First-principles data

HfZrGe2O8 in P-42m | hybrid DFT (HSE06) | onset of the high-absorption region (α ≥ 10/μm): 5.330 eV | reflectance at 589 nm: 12.89 % | extinction coefficient k at 589 nm: 0.000 | refractive index at a wavelength of 193 nm: 2.502 | extinction coefficient k at 193 nm: 0.343
Cs2PdTe2 in Immm | WC | me*: 0.59 mₑ
CTe2 in Pbcn | DD-RSH-CAM | calculated electronic band gap: 1.63 eV
Cr3Ni in Cmmm | SevenNet-0 (machine-learned potential) (remark: doubtful: it relaxed to a cell whose proportions differ from the given one's by over 8%) | G_VRH: 49.84 GPa | Young's modulus E in the Hill approximation: 138.9 GPa | νH: 0.394 | longitudinal wave speed cL in a polycrystal: 6.038 km s⁻¹ | aggregate shear-wave velocity VS: 2.527 km s⁻¹ | Debye temperature derived from elastic moduli: 377.9 K
CdCr2VO6 in R3, R3 chemical order, 100% hetero-pairs | DFT (r2SCAN) (remark: doubtful: the run may have ended in a false, metastable or unconverged electronic or spin state) | density of electronic states g(E) within roughly 0.4 eV on either side of the Fermi level: 0.277 states/eV per atom
NbTaCu2Al4 in C2 | DFT (r2SCAN) | calculated electronic band gap: 0.00 eV
Fe3Co3Ni in I4mm | SevenNet-l3i5 (machine-learned potential) (remark: doubtful: it relaxed to a cell whose proportions differ from the given one's by over 8%) | enthalpy of formation: -0.04 eV per atom
Y4CoCuS2 in Amm2, (001) in-plane biaxial strain of -3% | SevenNet-0 (machine-learned potential) | strain energy: 17.36 meV atom⁻¹ | mean in-plane stress (negative in compression): -4.710 GPa
Cd2SnSe3S in Cm, +3.6% uniaxial strain along [001], other dimensions held | hybrid DFT (HSE06) | me*: 0.20 mₑ
In7P6Sb in R3m | PET-OMat-S (machine-learned potential) | compression modulus: 53 GPa
Mg4Co2NiZn in R-3m | SevenNet-l3i5 (machine-learned potential) | enthalpy of formation: 0.04 eV per atom
Sr2MgNbO6 in C2/m | MACE-MPA-0 (machine-learned potential) (remark: without LO-TO splitting) | highest Γ-point phonon frequency: 697 cm^-1
Rb4TeSSe4 in Cm, (100) in-plane biaxial strain of +0.8% | DD-RSH-CAM | calculated smallest valence-to-conduction band gap at the same k-point: 2.341 eV
WSnS2Se2 in P-6m2 | rev-vdW-DF2 | enthalpy of formation: -0.35 eV per atom
In3Al2Sb2As3 in Imm2, (010) in-plane biaxial strain of +2% | DFT (r2SCAN) | mean atomic volume: 29.4 Å^3/atom
In4BiSe3 in I4/mmm | OFR2 (remark: doubtful: it includes the strain energy of another functional's geometry) | enthalpy of formation: -0.39 eV per atom
Ti2PBi in P63/mmc | PET-MAD-S 1.6 (machine-learned potential) | elastic modulus C44: 93.01 GPa | νH: 0.234 | longitudinal wave speed cL in a polycrystal: 5.189 km s⁻¹ | aggregate shear-wave velocity VS: 3.059 km s⁻¹ | Debye temperature derived from elastic moduli: 380.6 K
Ta2Cr in I4/mmm, +1% uniaxial deformation along [110] | HSEsol+SOC | calculated electronic band gap: 0.00 eV
Sr4TaNbN2O6 in Amm2 | hybrid DFT (HSE06) | mean atomic volume: 14.7 Å^3/atom
UCo4Sn in F-43m, +0.5% uniaxial deformation along [111] | HISS | density of electronic states g(E) within roughly 0.2 eV on either side of the Fermi level: 0.471 states/eV per atom | strain energy: 0.242 meV atom⁻¹ | axial stress under uniaxial loading (tensile positive): 1.195 GPa
In3Ga4P6As in Cm, (100) biaxial strain, ε∥ = -2.25%, ε⊥ = 0 | hybrid DFT (HSE06) | calculated smallest valence-to-conduction band gap at the same k-point: 2.050 eV
C9H6AuClN3PS3 in P-1, at p = 6 GPa | r2SCAN+D3(BJ) (remark: doubtful: the cell isn't fully relaxed) | mean atomic volume: 11.0 Å^3/atom; vs experimental value: C9H6AuClN3PS3 (P-1) at ambient pressure: volume 14.03 Å³/atom (100 K, diffraction)
V6Ga2C in I4/mmm | PET-MAD-S 1.6 (machine-learned potential) | mean atomic volume: 12.8 Å^3/atom
cubic ScPb2TaO6 | DFT-PBEsol | mean atomic volume: 13.3 Å^3/atom
Sc4PdCu2Ga in R-3m, (11-20) in-plane biaxial strain of -1% | DFT (r2SCAN) | mean atomic volume: 17.5 Å^3/atom
rutile-type PdF2 in P42/mnm, started as rutile | hybrid DFT (HSE06) | density of electronic states g(E) within roughly 0.2 eV on either side of the Fermi level: 0.212 states/eV per atom
NbMoSe4 in R3m, at p = 2 GPa | GFN1-xTB (tight binding) | density of electronic states g(E) within roughly 0.4 eV on either side of the Fermi level: 0.524 states/eV per atom
C8H10N14O4 in P-1, (001) in-plane biaxial strain of -2% | r2SCAN+D4 | mean atomic volume: 9.4 Å^3/atom; vs experimental value: unstrained C8H10N14O4 (P-1): volume 9.96 Å³/atom (150 K, diffraction)
FeIr2Zn in R-3m, up-up-down-down magnetic structure | HSE12s | net magnetization: 0.00 Bohr magnetons per atom
SrWPO2 in P4/mmm, at 4 GPa | DFT (LDA) | mean atomic volume: 14.8 Å^3/atom
Ru5Ni3 in Cmmm | SevenNet-0 (machine-learned potential) | compression modulus: 252 GPa
AgZnCdTlS4 in Aem2 | AM05 (remark: doubtful: it includes the strain energy of another functional's geometry) | total energy with respect to the I-4-ordered phase: 3.690 meV atom⁻¹